{"formula": "intermetallic IrCo₂", "sg": "P3̄m1, trigonal", "case": "(0001) in-plane biaxial strain of +2.4%, no out-of-plane cell relaxation", "xc": "LDA", "calculated E_g [eV]": 0.00}
{"formula": "Cs₂MgZnP₂ (cesium magnesium zinc phosphide)", "sg": "P4̄m2, tetragonal", "xc": "N12-SX", "calculated E_g [eV]": 1.52}
{"formula": "intermetallic Hf₂TaVCr₈", "sg": "P4̄m2, tetragonal", "xc": "LDA", "calculated E_g [eV]": 0.00}
{"formula": "intermetallic TaW₂", "sg": "Fd3̄m, cubic", "xc": "LDA", "calculated E_g [eV]": 0.00}
{"formula": "B2Cl3I3", "sg": "P-6", "case": "at 1 GPa", "xc": "B3LYP", "calculated E_g [eV]": 3.88}
{"formula": "HOF", "sg": "P212121", "xc": "r2SCAN+D3(BJ)", "calculated E_g [eV]": 4.04}
{"formula": "huntite-type YAl₃B₄O₁₂", "case": "P = 4 GPa", "xc": "r²SCAN", "calculated E_g [eV]": 6.15, "lab value": "YAl3B4O12 (R32) at ambient pressure: optical gap 7.5 eV (ultraviolet transmission cutoff)"}
{"formula": "InGaAl₄Se₆ (indium gallium aluminum selenide)", "sg": "Cm, monoclinic", "case": "shear strain of +2.25% between the [010] and [001] directions", "xc": "HSE06+D3", "calculated E_g [eV]": 2.40}
{"formula": "Cu3PS4", "sg": "I-42m", "xc": "HSE06", "calculated E_g [eV]": 2.22}
{"formula": "SrCd5Bi4", "sg": "P-3m1", "case": "+0.5% uniaxial strain along [11-20]", "xc": "HSE06", "calculated E_g [eV]": 0.00}
{"formula": "Pb5SnSe6", "sg": "P-3m1", "case": "+3% uniaxial strain along [0001]", "xc": "N12-SX", "calculated E_g [eV]": 0.46}
{"formula": "Cs₂SrSnGeTe₄", "sg": "Cm, monoclinic", "case": "constrained to the Cs₂SrSnGeSe₄ lattice", "xc": "GW (G0W0@r2SCAN)", "calculated E_g [eV]": 1.52}